crystal & space group & case & experimental value & functional & remark & result \\
\hline
elpasolite Rb2NaYF6 & Fm-3m & (210) surface & - & r2SCAN & - & γ$_{surf}$ 0.45 J m⁻² \\
Zr$_5$Sn$_3$S & P6$_3$/mcm & (10$\bar{1}$2) face & - & r2SCAN & - & work function Φ 3.53 eV \\
Zr2SiAs3 & P-4m2 & - & - & PBEsol & - & atomic volume 18.0 A^3/atom \\
LuAgSb$_2$ & P4/nmm & (102) face & - & r2SCAN & - & work function Φ 4.27 eV \\
Zr$_{10}$In$_3$Sb$_3$ & Fmm2 & (001) face, sites: 2 & - & RPA, on RPBE's structures & - & CO adsorption energy E$_{ads}$ calculated within the random-phase approximation (RPA) -3.52 eV \\
Ag$_2$CdSiTe$_3$Se & Cm & (010) face & - & the study of adsorption in HSE06 (starting from r²SCAN+rVV10's structures) & - & HSE06 adsorption energy of CO -0.11 eV \\
Al$_2$GeS & I$\bar{4}$2d & - & - & HSE06 & - & ΔH$_f$ -0.48 eV per atom \\
Co$_4$Al$_3$Si & P4/mmm & - & - & r2SCAN & - & ΔH$_f$ -0.52 eV per atom \\
Ti3P-type Ta$_3$Si & - & - & - & r2SCAN & - & elongation of the crystal's equilibrium form 1.07; particle flatness (Wulff model) 1; surface area fraction of the dominant form on the equilibrium crystal shape 33 %; weighted surface energy γ̄ (Wulff shape) 2.72 J m⁻²; formation energy ΔE$_f$ for a 5 nm crystallite -0.126 eV per atom; equilibrium morphology sphericity 0.96 \\
Rh$_2$Al$_9$ & P2$_1$/c & - & volume 16.11 Å³/atom (diffraction) & r2SCAN & - & atomic volume 15.9 A^3/atom \\
MnCo$_5$ & Cmmm & - & - & r2SCAN & - & shear modulus μ 59 GPa; elastic modulus (E) 159 GPa \\
Cu$_3$Mo$_2$O$_8$(OH)$_2$ & P$\bar{1}$ & - & - & r²SCAN+U & - & shear modulus μ 27 GPa; elastic modulus (E) 66 GPa \\
Sc3Zn3O & Fd-3m & (100) surface & - & r2SCAN & - & γ$_{surf}$ 1.65 J m⁻² \\
Cu$_7$ZnCr$_8$O$_{32}$ & P$\bar{1}$ & - & - & r²SCAN+U & - & maximum local magnetic moment 0.73 Bohr magnetons; magnetisation μ$_{0M}$ 0.02 T; energy by which FM order is favored over the best competing order -2 meV per magnetic atom \\
Ba2CuScO4 & P4/mmm & - & - & r²SCAN+U & - & elongation of the crystal's equilibrium form 1.19; particle flatness (Wulff model) 1; surface area fraction of the dominant form on the equilibrium crystal shape 46 %; weighted surface energy γ̄ (Wulff shape) 0.94 J m⁻²; formation energy ΔE$_f$ for a 5 nm crystallite -2.745 eV per atom; equilibrium morphology sphericity 0.948 \\
BaAgTe$_2$ & P4/nmm & - & - & HSE06 & - & computed bandgap 0.00 eV \\
pyrochlore Y$_2$Hf$_2$O$_7$ & - & (331) face & - & r2SCAN & - & γ$_{surf}$ 1.31 J m⁻² \\
Fe$_{48}$ZnSn$_{15}$ & Fmm2 & - & - & r2SCAN & - & shear modulus μ 52 GPa; elastic modulus (E) 138 GPa \\
Ag$_{16}$GaAl$_8$B$_7$S$_{32}$ & I$\bar{4}$ & - & - & B3LYP & - & computed energy gap including spin-orbit interaction 3.29 eV; calculated density 4.06 g cm⁻³; energy above the convex hull of competing phases 79 meV/atom \\
Zr$_5$Te$_4$ & I4/m & (110) face & - & RPBE & on (110), next to Zr & DFT-RPBE NH$_3$ dissociation barrier starting from the gas-phase molecule 0.78 eV; ΔE‡(NH$_3$* dissociation, RPBE) 1.44 eV; RPBE transition-state energy for NH$_3$ dissociation 0.778 eV; RPBE energy of NH$_3$ fragments coadsorbed on neighboring sites -0.33 eV \\
ScMnPt$_2$ & Fm$\bar{3}$m & - & - & r2SCAN & - & maximum local magnetic moment 4.22 Bohr magnetons; magnetisation μ$_{0M}$ 0.84 T; spin polarization ratio at the Fermi energy (absolute value) 5 %; energy by which FM order is favored over the best competing order 12 meV per magnetic atom \\
LaCu$_2$Ga$_3$ & P6/mmm & - & - & r2SCAN & - & net spin moment 0.00 μB per atom \\
DyMgIn & P$\bar{6}$2m & - & - & r2SCAN & - & atomic volume 25.2 A^3/atom \\
Zn4Ni5Te3O18 & C2/c & - & - & r²SCAN+U & - & shear modulus μ 68 GPa; elastic modulus (E) 178 GPa \\